Formula & Space group & Case & Theory & Remark & Theoretical band-gap energy [eV] & expt. \\
\hline
FeCu$_{3}$ & I4/mmm, No. 139 & lattice fixed to that of FeIr$_{3}$ & PBEsol+DMFT & - & 0.00 & - \\
YbPt & Pm$\bar{3}$m, No. 221 & - & TPSS & 4f levels left out & 0.00 & - \\
YC & P6$_{3}$/mmc, No. 194 & - & HISS+SOC & - & 0.00 & - \\
C$_{17}$H$_{13}$F$_{3}$O$_{5}$S & P$\bar{1}$, No. 2 & - & LDA & - & 1.57 & - \\
ordered AlAs$_{0.8}$Sb$_{0.2}$ & I$\bar{4}$, No. 82 & - & QSGW & - & 2.18 & - \\
SnNb$_{2}$O$_{6}$ & C2/c, No. 15 & uniaxial [100] strain of -3.6% & LDA & - & 1.68 & unstrained SnNb2O6 (C2/c): band gap = 2.4 eV \\
BiSbTe$_{2}$O$_{7}$ & C2, No. 5 & - & HSE & - & 3.69 & - \\
Gd$_{2}$CuO$_{4}$ & I4/mmm, No. 139 & uniaxial [100] strain of -2.4% & GGA-PBEsol & - & 0.00 & unstrained Gd2CuO4 (I4/mmm): optical gap = 1.36 eV \\
SrBa$_{2}$Te$_{3}$ & P$\bar{3}$m1, No. 164 & - & MS2 & - & 1.85 & - \\
Sc$_{3}$Al$_{3}$WO$_{12}$ & R3, No. 146 & - & GW (G₀W₀@r2SCAN) & - & 5.43 & - \\
C10H4Cl5NO2S & P-1 & -3% uniaxial strain along [001] & rev-vdW-DF2 & - & 1.99 & - \\
C$_{14}$H$_{6}$Br$_{2}$O$_{2}$ & P$\bar{1}$, No. 2 & 2 GPa & LDA & - & 1.06 & - \\
CaAu$_{2}$GeS$_{2}$Se$_{2}$ & P2$_{1}$2$_{1}$2, No. 18 & - & r²SCAN & - & 1.47 & - \\
C7H6FN3O4S2 & P1 & - & r2SCAN+D3(BJ) & doubtful: the cell isn't fully relaxed & 3.74 & - \\
Sn$_{3}$PtS$_{6}$Se$_{2}$ & P3m1, No. 156 & - & r2SCAN+D3(BJ) & - & 0.56 & - \\
C$_{2}$H$_{4}$Sb$_{4}$ & Cc, No. 9 & 1.5 GPa & revM06 & - & 1.98 & - \\
LaAuSe$_{2}$ & Pc, No. 7 & lattice fixed to that of LaAuS$_{2}$ & revM06 & doubtful: a control may not isolate what it is meant to, or may not be quite as described & 3.48 & - \\
ZrGa$_{12}$ & Fm$\bar{3}$m, No. 225 & - & r2SCAN+rVV10+SOC & - & 0.00 & - \\
ZrNCl & P4/nmm, No. 129 & lattice fixed to that of UNCl & HSE & - & 3.04 & unstrained ZrNCl (R-3m): band gap = 3.0 eV \\
RbAuF$_{6}$ & R$\bar{3}$, No. 148 & under biaxial strain of -0.5% in the (0001) plane & DD-RSH-CAM & - & 8.55 & - \\
Sc3Y2Ga2N7 & R3m & -2.4% biaxial strain in the (0001) plane & HSE & - & 1.27 & - \\
Cu7Sb & Fm-3m & - & HSE & - & 0.00 & - \\
NaAgGaAlO4 & I-4 & I-4 order with 33% unlike pairs & HSE & - & 2.69 & - \\
C12H16CdN2S8 & C2/m & - & r2SCAN+D3(BJ) & - & 1.59 & - \\